Simulation summary

LaN2O4SrTaZr in Pc was studied in HSE06, where its cell volume per atom equals 13.5 Å³/atom.
Experiment gives Ge2N2O (Cmc21) a volume of 13.68 Å³/atom (diffraction). Ge2N2O in P63/m was studied in r²SCAN, where its cell volume per atom equals 16.9 Å³/atom.
Within r2SCAN+U, Cs5NiO6 in P-1 is found to have a cell volume per atom of 25.0 Å³/atom.
NH4Ga3F9 in P63mc was studied in r²SCAN, where its cell volume per atom equals 10.6 Å³/atom.